We ran PET-OMat-S (machine-learned potential) on CoSi (space group R-3m) and found that its atomic volume is 10.8 A^3/atom. We ran r2SCAN+rVV10 on In2GaP3 (space group P-4m2) and found that its atomic volume is 23.6 A^3/atom. When TiNiCo2Al10 (space group I4/mmm) is calculated with EAM (force field) (remark: doubtful: it relaxed to a cell whose proportions differ from the given one's by over 8%), the atomic volume is 16.7 A^3/atom. When Zr$_3$Ni$_2$Si$_4$ (space group C2/m) is calculated with SevenNet-l3i5 (machine-learned potential), the atomic volume is 15.5 A^3/atom. We ran vdW-DF2 on CdIn$_2$GeN$_4$ (space group I-42m) and found that its atomic volume is 15.8 A^3/atom. We ran DFT-PBEsol on In$_3$GaBP$_2$As$_3$ (space group C2) (remark: doubtful: it relaxed to a cell whose proportions differ from the given one's by over 8%) and found that its atomic volume is 22.6 A^3/atom. We ran DFT-HSE06 on Tl$_2$HgSnS$_4$ (space group C2) and found that its atomic volume is 28.4 A^3/atom. We ran DFT-r2SCAN on Co$_3$Ga$_2$Al (space group P4/mmm) and found that its atomic volume is 11.4 A^3/atom. We ran DFT-r2SCAN on Cs2ThI6 (space group P-3m1) and found that its atomic volume is 49.5 A^3/atom. We ran DFT-HSE06 on Mn$_2$PtCu (space group F222) (remark: not the ground state) and found that its atomic volume is 15.0 A^3/atom. We ran EAM (force field) on MgPd$_6$Ag$_5$ (space group Cmmm) (remark: doubtful: it relaxed to a cell whose proportions differ from the given one's by over 8%) and found that its atomic volume is 16.0 A^3/atom. We ran DFT-PBEsol on nickel germanide (NiGe) (space group P6/mmm) and found that its atomic volume is 13.8 A^3/atom. In the lab, NiGe (Pnma) shows a volume of 13.40 Å³/atom (diffraction). When VCrFe$_2$ (space group F-43m) is calculated with MACE-MPA-0 (machine-learned potential), the atomic volume is 12.0 A^3/atom. We ran DFT-r2SCAN on Mg$_2$Y$_3$Ag (space group P4/mmm) and found that its atomic volume is 26.3 A^3/atom. When ScPd$_2$AgGa$_2$ (space group P-3m1) is calculated with r2SCAN+D3(BJ), the atomic volume is 16.0 A^3/atom. When V6Ni3Pt (space group Amm2) is calculated with DFT-PBEsol, the atomic volume is 12.3 A^3/atom.